Calculated properties

AM05 run on MgHg3Ge2Se8 (C2) finished: calculated smallest direct gap = 0.511 eV
HSE06@PBE run on trigonal InGa3Te2Se2 (No. 156), +1% [0001] uniaxial strain (remark: doubtful: the step to a band edge, which was taken from another method's bands, may not hold here) finished: calculated smallest direct gap = 0.310 eV
HSE06@PBE run on rhombohedral Zn2SnGeO6 (No. 146) finished: calculated smallest direct gap = 2.881 eV
PBEsol run on rhombohedral MgCdSn2O6 (No. 146), biaxially strained by +0.75% in the (11-20) plane finished: calculated smallest direct gap = 1.497 eV
rSCAN run on rutile GeO2 (No. 136), (001) plane strained biaxially by +2.25%, remaining dimensions unchanged finished: calculated smallest direct gap = 1.363 eV [experiment: unstrained GeO2 (rutile, P42/mnm): band gap = 4.68 eV (10 K, optical absorption)]
LDA run on GaAl2PAs2 (P3m1), -0.75% uniaxial strain along [0001] finished: calculated smallest direct gap = 1.137 eV
PBEsol0 run on orthorhombic Ba3In2O3S3 (No. 44) finished: calculated smallest direct gap = 2.559 eV
HSE06@PBE run on tetragonal Pb2OS (No. 115) finished: calculated smallest direct gap = 1.109 eV
HSE06@PBE run on monoclinic Rb3Ge3Br2ClI6 (No. 8), (001) plane strained biaxially by +1.5%, remaining dimensions unchanged finished: calculated smallest direct gap = 1.060 eV
PBEsol run on As4Se3S3, sheet, +4% uniaxial strain along a shortest lattice vector, other dimensions held finished: calculated smallest direct gap = 2.043 eV
HSE06@PBE run on cubic ordered Ge2.5Si0.5N4 (No. 216), biaxially strained by -1% in the (001) plane finished: calculated smallest direct gap = 2.979 eV
HSE06@PBE run on orthorhombic ordered Ga0.5Al0.5N (No. 31) finished: calculated smallest direct gap = 4.272 eV